DFT results

When Ir3Ni2Th (space group P6/mmm) (compare: mixture) is calculated with DFT (PBEsol), the volume in PBEsol is 15.75 Å³ per atom and the formation energy in PBEsol is -0.524 eV per atom.
We ran DFT (PBEsol) on Cu3Ir7Ta30 (space group Pmmm) (compare: mixture) and found that its volume in PBEsol is 16.59 Å³ per atom and its formation energy in PBEsol is -0.304 eV per atom.
We ran DFT (PBEsol) on InNaFr2Cl6 (space group Fm-3m) (compare: mixture) and found that its volume in PBEsol is 29.50 Å³ per atom and its formation energy in PBEsol is -1.701 eV per atom.
When willemite-II silicon nitride (space group I-43d) (compare: structure) is calculated with DFT (PBEsol), the volume in PBEsol is 9.61 Å³ per atom and the formation energy in PBEsol is -1.135 eV per atom. When Si3N4 (P63/m) is measured, the volume is 10.40 Å³/atom (295 K, diffraction). When Si3N4 (β, P63) is measured, the formation enthalpy is -852 kJ/mol.
We ran DFT (PBEsol) on CaCuBi (space group P63/mmc) (compare: mixture) and found that its volume in PBEsol is 23.97 Å³ per atom and its formation energy in PBEsol is -0.491 eV per atom.
We ran DFT (PBEsol) on ZnTc2W3Hf2 (space group P4/mmm) (compare: mixture) and found that its volume in PBEsol is 16.18 Å³ per atom and its formation energy in PBEsol is -0.181 eV per atom.
When beryllium aluminate (space group Fd-3m) (compare: structure) is calculated with DFT (PBEsol), the volume in PBEsol is 8.17 Å³ per atom and the formation energy in PBEsol is -2.980 eV per atom. When BeAl2O4 (Pnma) is measured, the volume is 8.14 Å³/atom (diffraction) and the formation enthalpy is -2301 kJ/mol (298 K, Kubaschewski's thermochemical tables).
We ran DFT (PBEsol) on aluminum phosphate (space group I4/m) (compare: structure) and found that its volume in PBEsol is 13.03 Å³ per atom and its formation energy in PBEsol is -2.409 eV per atom. In experiments on AlPO4 (P3121), the volume is 12.89 Å³/atom (diffraction). In experiments on AlPO4 (phase not stated), the formation enthalpy is -1733.8 kJ/mol (single crystal, 298 K).